| Compound | Symmetry | System | measured | Functional | Result |
|---|---|---|---|---|---|
| Li2BaSn | Pmmn | - | - | r²SCAN | total magnetic moment per atom 0.00 Bohr magnetons per atom |
| dicobalt boride | Pnma, no. 62 | - | Co2B (I4/mcm): saturation moment per atom 0.507 μB (printed per 3d atom); Co2B (tetragonal CuAl2-type, I4/mcm): ordered moment 0.8 μB (for Co) | r²SCAN | max. atomic moment 1.44 Bohr magnetons; magnetization 0.96 T; Fermi-level spin polarization magnitude 50 %; energy gain of the FM state over the most stable alternative spin configuration 52 meV per magnetic atom |
| Fe3H | I-4m2 | - | - | r²SCAN | B0 167 GPa |
| BaCaIn4Bi2Sb2 | R-3m, no. 166 | - | - | r2SCAN+rVV10 | cell volume per atom 34.5 Å³ per atom |
| Sc3Co4Pd2In3(001) | I4/mmm, no. 139 | alternative termination | - | r²SCAN | work function 3.95 eV |
| Li4MnO3 | P6_3/mmc, no. 194 | - | - | r2SCAN+U | calculated band gap Eg 2.74 eV |
| iron(II) orthosilicate | I-42d, no. 122 | - | - | r²SCAN | total magnetic moment per atom 0.00 Bohr magnetons per atom |
| Mo3PN4 | P6_3/mcm, no. 193 | - | - | r2SCAN+rVV10 | cell volume per atom 10.8 Å³ per atom |
| Ga2SiO3 | P1, no. 1 | - | - | r²SCAN | calculated band gap Eg 0.00 eV |
| CsMgAlF6 | Imma, no. 74 | - | - | r²SCAN | density ρ 3.90 g/cm3; E_hull (compound itself excluded from the hull) -43 meV atom⁻¹; energy of cohesion 5.01 eV atom⁻¹ |
| GaB | P-1, no. 2 | - | - | r²SCAN | cell volume per atom 13.7 Å³ per atom |
| Fe2Co4AlSi | P4/mmm, no. 123 | - | - | r²SCAN | modulus of rigidity (G) 124 GPa; E-modulus 314 GPa |